First-principles data

Mo3AlC2 (P63/mmc) was studied in DFT (LDA), where its atomic volume equals 12.0 Å³/atom.

Within PBE+D3, CLi (Immm, #71) (-1.2% equibiaxial strain in (001)) is found to have an atomic volume of 11.3 Å³/atom. As measured, unstrained CLi (Immm) has a volume of 11.99 Å³/atom (diffraction).

Co3Ir (P-6m2, #187) was studied in DFT-PBEsol, where its atomic volume equals 11.6 Å³/atom.

CdO2Zn (Cm, #8) was studied in DFT-PBE, where its atomic volume equals 14.6 Å³/atom.

Within PET-OMat-S (machine-learned potential), Cr2Si (P-3m1) is found to have an atomic volume of 12.0 Å³/atom.

Within DFT (LDA), HNaS (P2_1/m, #11) is found to have an atomic volume of 15.5 Å³/atom.

β-N4Si3 (+2% equibiaxial strain in (10-10)) was studied in GFN1-xTB (tight binding), where its atomic volume equals 11.6 Å³/atom. When unstrained N4Si3 (P63/m) is measured, the volume is 10.42 Å³/atom (diffraction).

Within DFT-PBEsol, CsCl-type LiAu (Pm-3m) is found to have an atomic volume of 14.7 Å³/atom.

WMoAl10 (P312) (-1% uniaxial strain along [1-100]) was studied in PET-MAD-S 1.6 (machine-learned potential), where its atomic volume equals 15.0 Å³/atom.

Within DFT-PBEsol, AuHgNi6 (P-6m2, #187) (+2.25% equibiaxial strain in (11-20)) is found to have an atomic volume of 12.6 Å³/atom.

Within PBE+D3(BJ), F2I2KY (R3m, #160) is found to have an atomic volume of 27.2 Å³/atom.

Within DFT-PBE, Br2Sc (Fm-3m, #225) is found to have an atomic volume of 26.3 Å³/atom.

Within PET-OMAD-S (machine-learned potential), CdZnS2 (P3m1) (+2% uniaxial strain along [11-20]) is found to have an atomic volume of 22.0 Å³/atom.

Ru (Fm-3m, #225) was studied in DFT-PBEsol, where its atomic volume equals 13.4 Å³/atom. When Ru (P63/mmc) is measured, the volume is 13.57 Å³/atom (diffraction).

MoNbW2 (Pm, #6) was studied in MACE-MPA-0 (machine-learned potential), where its atomic volume equals 16.4 Å³/atom.

rock-salt NZr was studied in CHGNet 0.3.0 (machine-learned potential), where its atomic volume equals 12.3 Å³/atom. Experiment gives it a volume of 11.99 Å³/atom (diffraction).